Calculated properties

Compound & Symmetry & Case & Method & Volume [Å³ per atom] & measured \\
\hline
YZr2Cu & P4mm & - & DFT (LDA) & 20.6 & - \\
NiC$_{2}$N$_{2}$S$_{2}$ & No. 12 & - & LDA+U & 14.7 & volume = 15.96 Å³/atom (2 K, diffraction) \\
AgLi$_{4}$NBr$_{2}$ & No. 166 & - & PBE0-1/3 & 16.2 & - \\
Nb$_{3}$Al$_{5}$As & No. 5 & - & r2SCAN+SOC & 16.4 & - \\
CdTl$_{4}$P$_{4}$S & No. 160 & - & HISS & 26.3 & - \\
LiCaRuGa$_{3}$ & No. 160 & +1.5% (0001) biaxial strain & r2SCAN+SOC & 17.9 & - \\
CaRh$_{2}$GaSi & No. 107 & at 15 GPa & OFR2 & 15.5 & - \\
RbInC$_{2}$O$_{6}$ & No. 148 & - & hybrid DFT (HSE06) & 14.3 & - \\